Simulation summary

Crystal	Symmetry	System	Functional	Remark	Result	experiment
magnesium oxide	Pm-3m, cubic	-	SevenNet-0 (machine-learned potential)	-	cell volume per atom 9.4 Å^3/atom	MgO (Fm-3m): volume 9.44 Å³/atom (diffraction)
Ta-V-W compound Ta2V3W	R-3m, rhombohedral	biaxially strained by -1% in the (11-20) plane	DFT-PBEsol	-	cell volume per atom 15.1 Å^3/atom	-
PdTe2Br6	P-1, triclinic	at 8 GPa	r2SCANh	-	calculated minimum direct band gap 1.804 eV	-
W-Cr compound W3Cr2	P4/mmm, tetragonal	-	WC	-	calculated energy gap 0.00 eV	-
calcium niobium oxide (Ca2NbO4)	I4/mmm, tetragonal	-	MACE-MPA-0 (machine-learned potential)	without LO-TO splitting	ω_max(Γ) 636 cm⁻¹	-
Ti3HfCN3	P4/mmm	-	r2SCAN+SOC	-	calculated energy gap 0.00 eV	-
MnGe3S2Te2	R-3m, rhombohedral	-	DFT-r2SCAN	-	largest atomic spin magnetic moment 4.443 μ_B	-
half-Heusler TiNiGe	F-43m	+2.4% uniaxial strain along [111], other dimensions held	HSEsol	-	calculated minimum direct band gap 1.710 eV; hole conductivity effective mass (directional harmonic mean) 0.721 m_0; E_strain 8.068 meV atom⁻¹; uniaxial stress σ (positive in tension) 7.314 GPa	-